Calculated properties

compound	space group	case	theory	remark	result	measured
YLa5As6	C2/m, no. 12	Va_As^0 defect (site 1 of 2), 36-atom supercell, elemental reference states	r2SCAN+SOC	doubtful: it includes the strain energy of another functional's geometry	defect formation enthalpy ΔHf 3.8 eV	-
AlCo2Ta	Fm-3m, no. 225	Pd_Co defect, sublattice concentration 1/16	r²SCAN	-	substitution energy 0.2 eV	-
Al2Ga3P3Sb2	Cm, no. 8	Va_P^0 defect (site 1 of 2), 30-atom supercell, elemental reference states	PBEsol	-	defect formation enthalpy ΔHf 3.2 eV	-
Mn3Ni	I4/mmm	-	OFR2	doubtful: it includes the strain energy of another functional's geometry	heat of formation 0.0 eV/atom	-
In3BiSe6	P21/m, no. 11	-	r2SCAN+D3(BJ)	-	lattice parameter a 11.15 Å; unit-cell parameter b 4.032 Å; unit-cell edge length c 13.14 Å	-
YCuPb	P63mc	(10-10) surface, 15.8 Å film	HSE06	-	vacuum work function 4.4 eV	-
PdTi10Sb5	C2, no. 5	Ti_Sb^0 defect (next to 10 Ti), 32-atom simulation cell	r2SCAN+D3(BJ)-ATM	-	DOS within ~0.4 eV of EF 0.910 states/eV per atom	-
Sn2BeMgAs4 (100)	I-4, no. 82	thickness t = 11.6 Å	HSE06	-	computed band-gap energy 1.2 eV	-
ordered Ga0.8Al0.2N	Imm2, no. 44	B_Ga defect (site 2 of 2), x_B = 5%	MVS	-	computed largest energy gap near the Fermi level 3.009 eV; computed E_gap (HOMO-LUMO) 3.009 eV	Ga0.8Al0.2N (alloy, P63mc): band gap = 3.81 eV (film, photoluminescence peak)
IrMnHf2 (110)	P4/mmm, no. 123	thickness t = 11.2 Å	HSE06	-	magnetic moment per atom 0.4 μB/atom	-
Y2Sc2Ag7Hg	P1	-	GAM	-	computed band-gap energy 0.0 eV	-
GaY4TeSe2	P2/m, no. 10	Va_Se^0 defect (site 2 of 2), 32-atom simulation cell	r²SCAN	-	DOS within ~0.4 eV of EF 0.401 states/eV per atom	-
FePd3	R-3m	-	PBEsol	-	magnetic moment per atom 1.0 μB/atom	FePd3 (Pm-3m): saturation moment per atom = 1.1 μB (magnetic induction)
LiBa2AlS4	P21/m	Cl substituting for S (site 1 of 3), 1 in 16	r2SCAN-L	-	computed largest energy gap near the Fermi level 2.653 eV; computed E_gap (HOMO-LUMO) 0.000 eV	-
GaSc5Te4 (110)	I4/m, no. 87	thickness t = 12.9 Å	HSE06	doubtful: it includes the strain energy of another functional's geometry	γ_surf 0.5 J m⁻²	-
Ag	Cmcm, no. 63	-	r2SCAN+D3(BJ)-ATM	-	DOS within ~0.4 eV of EF 0.262 states/eV per atom	-
AgLi2NaI4	Aem2, no. 39	-	r²SCAN	-	heat of formation -1.2 eV/atom	-
RbTlI2	R-3m	-	HISS	-	computed largest energy gap near the Fermi level 4.113 eV; computed E_gap (HOMO-LUMO) 4.113 eV	-
GaRhY	Pnma, no. 62	Ga_Rh^0 defect, 24-atom simulation cell	HSE06	-	DOS within ~0.4 eV of EF 0.411 states/eV per atom	-
Pt2Ca (10-10)	P63/mmc, no. 194	thickness t = 9.3 Å	r²SCAN	-	vacuum work function 3.3 eV	-
AlNaSi	P4/nmm, no. 129	Ga_Si defect, sublattice concentration 1/8	LDA	doubtful	substitution energy -0.1 eV	-
GaAl9Mn3	Cc, no. 9	far configuration	HISS	doubtful: it includes the strain energy of another functional's geometry	binding energy Eb of the defect pair (negative for attraction) 0.007 eV	-
Ni15Fe4Mn	P4/mmm, no. 123	Mo_Fe defect (site 1 of 2), x_Mo = 12.5%	r²SCAN	-	DOS within ~0.4 eV of EF 0.607 states/eV per atom; degree of spin polarisation around EF -38.67 %; M_tot per cell 49.46 μB; maximum local spin moment 3.730 μB	-
La5RuTe4	I4/m	-	r2SCAN+SOC	-	computed band-gap energy 0.0 eV	-